Simulation summary

| Formula | Symmetry | Case | Method | Result | measured |
|---|---|---|---|---|---|
| SrAgSeCl | P4/nmm, tetragonal | - | SCAN0 | computed minimum direct energy gap 3.010 eV | - |
| SrMg₂TeO₆ | R3̄, rhombohedral | at 2.5 GPa | optB88-vdW | computed minimum direct energy gap 3.587 eV | - |
| SrCu₂SiS₄ | I4̄2m, tetragonal | +2.4% equibiaxial strain in (001) | DFT (r2SCAN) | computed minimum direct energy gap 1.497 eV | unstrained SrCu2SiS4 (P31): smallest direct gap = 3.4 eV (powder, diffuse reflectance) |
| AlGaZnO₄ | R3m, rhombohedral | - | hybrid DFT (HSE06) | computed minimum direct energy gap 3.779 eV | - |
| Ga₃PAs₂ | I4̄m2, tetragonal | - | PBE0 | computed minimum direct energy gap 2.336 eV | - |
| Al₄PAs₂Sb | R3m, rhombohedral | - | hybrid DFT (HSE06) | computed minimum direct energy gap 1.379 eV | - |
| Pt2ZrTiS4Se4 | C2/m | - | HISS | computed minimum direct energy gap 1.335 eV | - |
| AgCd₂InS₄ | I4̄2m, tetragonal | - | DD-r²SCANH | computed minimum direct energy gap 2.125 eV | - |
| CNH6F | R3m | +1.5% biaxial strain in the (0001) plane | DD-r²SCANH | computed minimum direct energy gap 11.78 eV | - |
| PtS | P42/mmc | -1% uniaxial strain along [100] | evGW0@r²SCAN | computed minimum direct energy gap 1.393 eV | unstrained PtS (P42/mmc): optical gap = 0.8 eV (300 K, direct) |
| ZrTeSe₄ | C2/m, monoclinic | - | HSE06+D3(BJ) | computed minimum direct energy gap 0.796 eV; hole effective mass mh* harmonically averaged over directions 0.145 m₀ | - |
| Ga₂AlNP₂ | I4̄m2, tetragonal | +3% strain along [001], no Poisson relaxation | r²SCAN+rVV10 | computed minimum direct energy gap 0.795 eV | - |